Computed values

vdW-DF2 run on Cd6YLa in P4/mmm, tetragonal finished: calculated bandgap = 0.00 eV
HSE06 run on TiSc2As3 in I4/mmm, tetragonal finished: calculated bandgap = 0.00 eV
PBEsol run on AlFe2B2(101) in P4/mbm, tetragonal, film thickness 8.8 Å finished: calculated bandgap = 0.00 eV [experimental value: bulk AlFe2B2 (Cmmm): band gap = 0 eV (metallic, no gap)]
HSE06 run on Pt10NiPd in Cm (remark: doubtful) finished: calculated bandgap = 0.00 eV
HISS run on CuFe4Hf5(110) in P4/mmm, tetragonal, film thickness 8.7 Å finished: calculated bandgap = 0.00 eV
HSE06 run on IrSbAs, (001) film, about 9 Å thick (on the ordered crystal's own axes) finished: calculated bandgap = 0.00 eV
HSE06 run on BiLi2RbCl6(11-20) in R-3, rhombohedral, film thickness 6.6 Å (remark: doubtful: the cells may differ in a second way, such as a distortion that only some of them made, so their differences needn't come from the stated change) finished: calculated bandgap = 4.69 eV
r²SCAN+rVV10 run on TaNi2Al5 in I4/mmm, (100) surface, 9.8 Å film finished: calculated bandgap = 0.00 eV
LDA run on VRhSb in F-43m, (110) surface, 6.4 Å film finished: calculated bandgap = 0.00 eV
PBEsol+D3(BJ) run on ZnHgBe2SeTe3 in Pmm2, orthorhombic finished: calculated bandgap = 1.01 eV
HISS run on Hf6In2N in P-3m1, (10-10) surface, 10.8 Å film finished: calculated bandgap = 0.00 eV
r2SCAN run on Al3Rh2Mn in P4/mmm, tetragonal finished: calculated bandgap = 0.00 eV
SCAN run on Ca4H3F5 in Pm finished: calculated bandgap = 4.97 eV
HSE06 run on VNbB(100) in I4/mmm, tetragonal, film thickness 9.9 Å finished: calculated bandgap = 0.00 eV
r2SCAN run on PtSr2I in P2_1/m, monoclinic finished: calculated bandgap = 0.00 eV
HSE06 run on Bi2Ti6P(10-10) in P-62m, hexagonal, film thickness 6.3 Å finished: calculated bandgap = 0.00 eV
r2SCAN run on Zn6Ti2Sc(10-10) in P6/mmm, hexagonal, film thickness 19.1 Å finished: calculated bandgap = 0.00 eV
HSE06 run on WSi, (101) film, thickness ≈ 11 Å, Al substituted for the outermost Si finished: calculated bandgap = 0.00 eV
r2SCAN run on CuAg5 in P4/mmm, tetragonal finished: calculated bandgap = 0.00 eV
HSE03 run on CuInSTe in Cc finished: calculated bandgap = 0.95 eV
HISS run on ThLi2K2S4(010) in C2/m, monoclinic, film thickness 6.2 Å finished: calculated bandgap = 2.57 eV
SG4 run on AlGa3Ag(10-10) in P6_3mc, hexagonal, film thickness 10.2 Å finished: calculated bandgap = 0.00 eV
HSE06 run on AgCu2Al4 in I4mm, (100) surface, 5.5 Å film finished: calculated bandgap = 0.00 eV
MS0 run on BaVN3 in Cmcm, (100) surface, 6.4 Å film finished: calculated bandgap = 0.00 eV
PBEsol run on Ga5Co2Ba(100) in Immm, orthorhombic, film thickness 4.0 Å finished: calculated bandgap = 0.00 eV
HSE06+D3(BJ) run on Bi2Te2Se in C2/m finished: calculated bandgap = 0.72 eV [experimental value: Bi2Te2Se (tetradymite, rhombohedral, R-3m): band gap = 0.26 eV (powder, 300 K, diffuse reflectance FT-IR)]
sX-LDA run on BaSbO2Cl in Cmcm, (100) surface, 8.7 Å film finished: calculated bandgap = 2.27 eV
mBJ run on Zr2TiPd2Ni2As4 in Pm finished: calculated bandgap = 0.00 eV
optPBE-vdW run on Ru2AuAl3, (110) film, about 11 Å thick (on the ordered crystal's own axes) finished: calculated bandgap = 0.00 eV
r2SCAN run on CsRbSrSn2S4 in Cm finished: calculated bandgap = 1.12 eV
HSE06 run on NiYP2(100) in I-4m2, tetragonal, film thickness 9.4 Å finished: calculated bandgap = 0.00 eV
HSE06 run on PbAt2 in P63mc finished: calculated bandgap = 2.11 eV